DFT results

Formula	Space group	Functional	Theoretical bandgap energy [eV]	experiment
Ba2GaTaO6	R-3m	HSE	4.24	-
La2SiO4(CN2)	P21/c	DD-r2SCANH with spin-orbit coupling	6.63	-
CsTaB2O6	Pmn21	DD-r2SCANH with spin-orbit coupling	6.59	-
FeNbV2O8	Immm	r2SCAN+U	1.05	-
Hg2S	Cmcm	HSE	1.61	-
AgPS3	C2/m	HSE	2.35	-
K2PdSe2	Immm	r2SCAN+rVV10	1.03	-
MnF3	P6/m	HSE	2.41	-
CsBaNbO4	P-3m1	GGA-PBE	4.36	-
SnCN2	R-3m	r²SCAN	0.52	-
ZrIrSn	P-62m	GGA-PBE	0.00	-
K2ZnGeTe4	C2	r²SCAN	1.20	-
Be3HCl5	Cc	HSE	6.80	-
Y2Be4O7	P-4	HSE	3.17	-
SrGaPbH	P3m1	HSE	0.00	-
CaH(BH4)	P3m1	HSE	4.26	-
LiAgF4	C2/c	HSE	3.40	-
tin(II) oxide	P213	an optimally tuned hybrid with spin-orbit coupling	3.13	SnO (P4/nmm): band gap 0.7 eV (indirect, optical absorption)
La4SbTe7	P-4m2	r²SCAN	0.00	-
boron thiophosphate	I222	HSE	3.09	BPS4 (alloy, Ibam): band gap 3.3 eV (UV-vis-NIR spectroscopy)
GeMo2Si3N8	P3m1	HSE	1.78	-
Cd2(CN2)F2	P2/m	HSE	3.28	-
NiTcI6	P42/m	r2SCAN+rVV10	0.67	-
CsAlTeS	Immm	HSE	2.99	-